Calculated properties

r2SCAN+rVV10 gives Rb2Pa2Te5 (rubidium protactinium telluride) in Cmce a hole mass (along b) of 2.4 m_e and a hole mass (along c) of 3.9 m_e.
r2SCAN+rVV10 gives HgBeTe2 (mercury beryllium telluride) in Pmc2_1 a hole mass (along a) of 0.16 m_e, a hole mass (along b) of 1.1 m_e and a hole mass (along c) of 1.2 m_e.
r2SCAN+U gives NiO4Se in Cmcm a hole mass (along a) of 1.2 m_e, a hole mass (along b) of 3.0 m_e and a hole mass (along c) of 4.7 m_e.
r2SCAN+U gives BiNiUO6 (bismuth nickel uranium oxide) in P-3 a hole mass (in the ab plane) of 1.9 m_e.
When AlCuO2 (R-3m) is measured, the hole mass is 0.9 m_e (delafossite 3R, single crystal, in the basal plane, 300 K, ARPES) and the hole mass is 0.6 m_e (delafossite 3R, single crystal, in the basal plane, 300 K, ARPES). r2SCAN meta-GGA gives 3R-AlCuO2 a hole mass (in the ab plane) of 1.9 m_e and a hole mass (along c) of 5.6 m_e.
r2SCAN+rVV10 predicts that MgIn2SnAs4 (magnesium indium tin arsenide) in I-42m has a hole mass (in the ab plane) of 0.50 m_e and a hole mass (along c) of 0.48 m_e.
r2SCAN meta-GGA gives BaCuO10Si4 in P4/ncc a hole mass (in the ab plane) of 48 m_e.
r2SCAN meta-GGA gives F3Sb in P2_12_12_1 a hole mass (along b) of 1.3 m_e, a hole mass (along c) of 6.9 m_e and a hole mass (along a) of 7.0 m_e.
r2SCAN+rVV10 gives AgLi2SbSe4 in I-4 a hole mass (in the ab plane) of 1.1 m_e and a hole mass (along c) of 1.1 m_e.
r2SCAN+rVV10 predicts that RbGeCl2F in P21/m has a hole mass (at 15° from the normal to the bc plane) of 1.9 m_e, a hole mass (along b) of 4.4 m_e and a hole mass (at 15° from c) of 5.7 m_e.
r2SCAN+rVV10 predicts that Pu2O2BrCl in P4mm has a hole mass (along c) of 12 m_e.
r2SCAN+rVV10 predicts that C3H6N10O2 in Pc has a hole mass (along b) of 7.6 m_e, a hole mass (at 34° from a) of 14 m_e and a hole mass (at 23° from [101]) of 15 m_e.
r2SCAN+rVV10 predicts that K2TbDySe4 (potassium terbium dysprosium selenide) in P2/m has a hole mass (along b) of 0.50 m_e, a hole mass (along a) of 0.50 m_e and a hole mass (normal to the ab plane) of 2.9 m_e.
r2SCAN meta-GGA gives Sr5Ga6O14 (strontium gallium oxide) in P2_1/c a hole mass (at 24° from a) of 10 m_e, a hole mass (along b) of 15 m_e and a hole mass (at 24° from the normal to the ab plane) of 15 m_e.
r2SCAN meta-GGA predicts that CaBi15Ti12O48 in P1 has a hole mass (at 2° from b) of 1.6 m_e and a hole mass (at 2° from a) of 5.1 m_e.
r2SCAN+rVV10 gives K2CaSnBr6 (potassium calcium tin bromide) in R3 a hole mass (in the ab plane) of 2.4 m_e and a hole mass (along c) of 2.4 m_e.